Computed values

| formula | space group | system | method | mean atomic volume [A^3/atom] | expt. |
|---|---|---|---|---|---|
| manganese orthotitanate | Imma | - | r2SCAN+U | 11.7 | Mn2TiO4 (Fd-3m): volume 11.67 Å³/atom (diffraction) |
| VTlH | P21/m | no spin | r2SCAN | 13.8 | - |
| Mn3FeGe3 (manganese iron germanide) | P-1 | - | r2SCAN | 14.3 | - |
| SrInO2(NO2) | P21/c | - | r2SCAN | 13.8 | - |
| TiSiOF6 | P2_1 | - | r2SCAN+rVV10 | 13.2 | - |
| Cu3Te4Cl4 | Fddd | - | optB86b-vdW | 25.3 | - |
| Sc-Co-Ni compound Sc2Co3Ni5 | R-3m | - | r2SCAN | 12.8 | - |
| Hf2NbO6 (hafnium niobium oxide) | P2_1/c | - | r2SCAN | 11.3 | - |